Computed values

Zr-Ni-Al compound ZrNi6Al (P4/mmm, tetragonal), +3% (110) biaxial strain, out-of-plane dimension fixed; vdW-DF-cx; calculated bandgap: 0.00 eV
AgHg2InSe4 (I-42m), -2% biaxial strain in the (001) plane; SCAN+rVV10; energy difference ΔE with respect to the unstrained lattice: 2.907 meV per atom; mean in-plane stress σ∥ (positive = tensile): -0.826 GPa
Ag2SiSn (P4/mmm); HISS (remark: doubtful); mean Fermi velocity ⟨vF⟩: 12.21 10⁵ m/s
Mn-Fe-Pt compound Mn2FePt9 (P-3m1, trigonal); PET-OMat-S (machine-learned potential); volume per atom: 15.0 Å³ per atom
CsGaHSb (P3m1, trigonal); LDA; formation energy: -0.40 eV/atom
dinickel boride (I4/mcm, tetragonal), (001)-plane biaxial strain: -2%; PET-MAD-S 1.6 (machine-learned potential) (remark: without LO-TO splitting); highest Γ-point phonon frequency: 511 cm^-1
strontium gallium oxide SrGa4O7 (C2/c, monoclinic), [010] axis strained by +1.5%, remaining dimensions unchanged; CHGNet 0.3.0 (machine-learned potential); energy difference ΔE with respect to the unstrained lattice: 1.207 meV per atom; uniaxial normal stress (compression negative): 1.806 GPa
zirconium tin oxide Zr3SnO8 (I-42m, tetragonal); MS-PBEl (remark: doubtful: the cell and its end members may not have kept one structure); alloy formation enthalpy from the P42/nmc parent compounds ZrO2 and SnO2: -7.304 meV per atom
S2Sc4SeSi (P2/m, monoclinic); r2SCAN; volume per atom: 19.1 Å³ per atom
tantalum niobium nitride TaNb2N3 (P4/mmm, tetragonal); PBEsol; volume per atom: 12.5 Å³ per atom
Ge2NiPdSi2 (R-3m, rhombohedral), at the lattice parameters of CoNiGe2Si2; SevenNet-0 (machine-learned potential) (remark: without LO-TO splitting); highest Γ-point phonon frequency: 362 cm^-1
Sc6Si2SnTe3 (C2/m, monoclinic); HSE06; formation energy: -1.06 eV/atom
Y2FeZnC (P4/mmm), +2.4% uniaxial strain along [110]; r2SCAN; mean transverse strain ε_trans: -0.696 %
Al2Ga2PSb3 (Fmm2, orthorhombic); r2SCAN; electron effective mass m*: 0.14 m_0
Co-Pt-Al compound CoPt2Al4 (R-3m, rhombohedral); r2SCAN (remark: without LO-TO splitting); highest Γ-point phonon frequency: 350 cm^-1
Mo-Fe-Rh compound MoFe2Rh (I4/mmm, tetragonal); vdW-DF-cx+SOC; mean density of states in a window of roughly ±0.2 eV centred on EF: 1.207 states/eV per atom; largest local spin magnetic moment μ_spin: 0.442 μB; magnitude of the largest atomic orbital magnetic moment: 0.019 μB
potassium lanthanum oxide KLaO2 (P63/mmc, hexagonal); SevenNet-0 (machine-learned potential); modulus of rigidity (Hill average): 28.22 GPa; isotropic Young's modulus in the Voigt–Reuss–Hill (VRH) scheme: 74.11 GPa; second-order elastic constant C11: 144.4 GPa; second-order elastic constant C12: 62.43 GPa; second-order elastic constant C13: 28.46 GPa; second-order elastic constant C33: 92.95 GPa
Ba-Pd-Li-Ga compound BaPdLiGa (R3m, rhombohedral); r2SCAN; volume per atom: 24.5 Å³ per atom
AsTeY2 (R-3m, rhombohedral); SCAN; volume per atom: 26.8 Å³ per atom
Au-In compound AuIn4 (Ccce, orthorhombic); PET-OMat-S (machine-learned potential); formation energy: -0.13 eV/atom
tantalum niobium copper silicide TaNbCu2Si4 (P4mm, tetragonal); WC; volume per atom: 13.8 Å³ per atom
Zr-Ru-Rh-Ga compound ZrRuRhGa (F-43m, cubic), sheared by +3.38% between the [110] and [001] axes; SevenNet-l3i5 (machine-learned potential); lowest zone-centre optic mode frequency (negative when imaginary): 107.1 cm^-1
SrCdH2O2F2 (Pm); PBEsol; lowest zone-centre optic mode frequency (negative when imaginary): 63.81 cm^-1; average high-frequency dielectric constant: 2.766; polarization-averaged long-wavelength refractive index: 1.663
CuAl2-type diiron boride; TM; volume per atom: 8.8 Å³ per atom [measured: volume 9.24 Å³/atom (diffraction)]
SnGe4C (I-4m2), at 3 GPa; r2SCAN; mean density of states in a window of roughly ±0.2 eV centred on EF: 0.160 states/eV per atom
Cd3HgS3Se (Amm2); PBEsol; electron effective mass m*: 0.05 m_0
Ni-Cu-Al compound Ni2CuAl (I-4m2, tetragonal); r2SCAN; lattice parameter a: 3.569 Å; c: 7.097 Å; mass per unit volume: 7.637 g/cm3; average nearest-neighbor distance: 2.517 Å
Cd3S4Sb2Te2 (R-3m, rhombohedral), at the lattice parameters of Ca3Sb2S4Te2; rVV10 (remark: without LO-TO splitting); highest Γ-point phonon frequency: 226 cm^-1
KMg2Cd2As3 (R-3m); PET-OMat-S (machine-learned potential) (remark: without LO-TO splitting); highest Γ-point phonon frequency: 312 cm^-1
ClPS (P3m1, trigonal); rev-vdW-DF2; electron effective mass m*: 0.68 m_0
cadmium lead telluride Cd4PbTe5 (R3m, rhombohedral); PBEsol; volume per atom: 36.3 Å³ per atom
Pd-Ni compound Pd5Ni (P4/mmm, tetragonal); r²SCAN+SOC; mean density of states in a window of roughly ±0.2 eV centred on EF: 1.138 states/eV per atom; largest local spin magnetic moment μ_spin: 1.036 μB; magnitude of the largest atomic orbital magnetic moment: 0.070 μB